At the PET-OMAD-S (machine-learned potential) level, antiperovskite Sc3BIn [Pm-3m] shows an arithmetic mean of the Voigt and Reuss shear moduli of 47.11 GPa, a Young's modulus E in the Hill approximation of 116.9 GPa, a single-crystal elastic constant C11 of 156.9 GPa, a single-crystal elastic constant C12 of 34.23 GPa, a single-crystal elastic constant C44 of 39.45 GPa and a highest Γ-point phonon frequency of the simulation cell of 471.1 cm⁻¹.
According to DFT (r2SCAN), Ga2Al4N5P [P3m1] (remark: without LO-TO splitting) has a highest-frequency Γ mode without LO–TO splitting of 811 cm⁻¹.
According to DFT-PBEsol, V3Ag2 [I4/mmm] has an incompressibility of 154 GPa.
According to DFT (r2SCAN), Ta3Ga [Pm-3n] has a ρ_calc of 14.80 g cm⁻³, a mean nearest-neighbour (NN) spacing of 2.657 angstrom, a lattice constant a of 5.161 angstrom and a mean Ta-site bond distance (CN = 14) of 2.999 angstrom.
According to HSE06+D3(BJ), 1T-tantalum diselenide (+1% [1-100] uniaxial strain) has a volume of 20.3 A^3/atom. Measurements on unstrained TaSe2 (P63/mmc) find a volume of 21.75 Å³/atom (diffraction).
According to SOGGA, Ca2IrH5 [I4mm] has a lowest zone-centre optic mode frequency (negative when imaginary) of 154.9 cm⁻¹.
At the TM level, L10 NiPt shows an average DOS within approximately ±0.2 eV of the Fermi level of 1.128 states/eV per atom, an average Fermi velocity of 3.775 10⁵ m/s, a spin polarization P close to the Fermi level of -49.18 % and a maximum atom-resolved spin moment of 0.751 Bohr magnetons. Experimentally, Ni0.5Pt0.5 (alloy, Fm-3m) has an ordered moment of 0.28 μB (for Ni, magnetic diffuse neutron scattering).
At the hybrid DFT (HSE06) level, Nb2V3Ni [R-3m] shows a volume of 14.3 A^3/atom.
According to PET-MAD-S 1.6 (machine-learned potential), Y4InAl2N7 [R3m] has an incompressibility of 179 GPa.
According to r2SCAN+D4, BeHgMg2Te4 [R3m] has a calculated smallest valence-to-conduction band gap at the same k-point of 1.304 eV.
At the PET-OMat-S (machine-learned potential) level, TiIrAs [P-62m] shows a single-crystal elastic constant C44 of 51.63 GPa, a νH of 0.355, a polycrystalline longitudinal elastic wave velocity vl of 4.851 km/s, a transverse sound velocity vt of the polycrystalline aggregate of 2.301 km/s and a Debye temperature derived from elastic moduli of 308.7 K.
At the PET-OMAD-S (machine-learned potential) level, Al2PAs [P3m1] ((0001) plane strained biaxially by +2.4%, remaining dimensions unchanged) shows an E_strain of 13.63 meV per atom and an average of the two in-plane principal stresses (tension taken as positive) of 4.034 GPa.
According to DFT (r2SCAN), γ-TiCu ((110) in-plane biaxial strain of -3%) has an out-of-plane strain ε⊥ for the (110) orientation of 1.926 %.
At the DFT (r2SCAN) level, B2PSb [R3m] shows a volume of 14.8 A^3/atom.
At the TPSS level, MoCo [P4/mmm] ((001) in-plane biaxial strain of +1%) shows an average DOS within approximately ±0.2 eV of the Fermi level of 0.671 states/eV per atom, an average Fermi velocity of 5.045 10⁵ m/s, an E_strain of 3.653 meV per atom and an average of the two in-plane principal stresses (tension taken as positive) of 4.754 GPa.
At the r2SCAN+SOC level, Sn2SSe2Te [P3m1] shows an average DOS within approximately ±0.2 eV of the Fermi level of 0.146 states/eV per atom.
At the DFT (r2SCAN) level, Mg6Au2Pd [P-3m1] shows a volume of 18.2 A^3/atom.
According to PBEsol+DMFT, MoIr3 [Pm-3m] has a largest paramagnetic-state d-shell local moment at long times of 0.205 Bohr magnetons, a largest instantaneous d-shell magnetic moment of 1.776 Bohr magnetons and a quasiparticle mass renormalization of 1.095.
At the DFT (r2SCAN) level, HfZrMoRh [P4mm] shows a volume of 17.8 A^3/atom.
According to DFT-PBEsol, YB6 (yttrium hexaboride) [Pm-3m] has a lattice constant a of 4.076 angstrom, a ρ_calc of 3.771 g cm⁻³ and a mean nearest-neighbour (NN) spacing of 1.817 angstrom. In the lab, YB6 (Pm-3m) shows a = 4.102 Å (CaB6 type, single crystal, X-ray diffraction) and a density of 3.72 g/cm³ (cubic).
According to hybrid DFT (HSE06), Ag2GeTe3 [Cmc2_1] has a calculated VBM–CBM gap of 0.71 eV. Experiment gives Ag2GeTe3 (phase not stated) a band gap of 0.25 eV (existence of the compound disputed).
According to TASK, Mg2Ga2Se3Te2 [P-3m1] (on the lattice of Mg2Al2Se3Te2) has a calculated smallest valence-to-conduction band gap at the same k-point of 2.314 eV.
According to DFT-PBEsol, Ag3Cu [Pm-3m] (remark: without LO-TO splitting) has a highest-frequency Γ mode without LO–TO splitting of 193 cm⁻¹.
According to HISS, MgF2 [Fd-3m] has a calculated VBM–CBM gap of 9.64 eV. As measured, MgF2 (P42/mnm) has a band gap of 12.4 eV (reflectance).